Calculated properties

(010)-oriented monoclinic Au3LaGe surface (space group Cm, no. 8), 9.7 Å thick film | DFT (PBEsol) | mean distance to the nearest neighbour 2.656 Å | distance between the film's outermost nuclei 8.724 Å | shortest distance between two atoms 2.440 Å
tetragonal InCuTe2 (space group I-42d, no. 122), In-site Al (AlIn), sublattice concentration 1/8 | r2SCAN meta-GGA | calculated widest gap near the Fermi level 0.555 eV | calculated gap between filled and empty levels 0.555 eV; vs observed: undoped InCuTe2 (I-42d): band gap = 0.98 eV
Pt2PdTe6, (11-20) film, about 10 Å thick ({10-10} on the underlying hexagonal axes) | DFT (PBEsol) (remark: doubtful) | density of states within about 0.2 eV of the Fermi level 0.363 states/eV per atom
tetragonal Mg2SrBaSi2 (space group P4mm, no. 99), neutral Sr-on-Mg antisite defect (SrMg), pure-element reservoirs, 24-atom supercell | PET-OMat-S (machine-learned potential) | formation energy 0.98 eV
CoPtCu2 (space group P4mm) | DFT-LDA | net magnetic moment 0.44 μB/atom
(010)-oriented orthorhombic ZnRh2Y2 surface (space group Immm, no. 71), 8.7 Å thick film | HSE03 | density of states within about 0.2 eV of the Fermi level 0.415 states/eV per atom
wolframite-type GaTaO4 (space group P2/c) | MACE-MPA-0+D3(BJ) (machine-learned potential) | bulk modulus 193 GPa
rhombohedral V2O3, O-site H (H_O), sublattice concentration 1/24 | HSE06 hybrid DFT | density of states within about 0.4 eV of the Fermi level 0.004 states/eV per atom | net spin moment of the cell 33 μB | largest spin moment on one atom 1.933 μB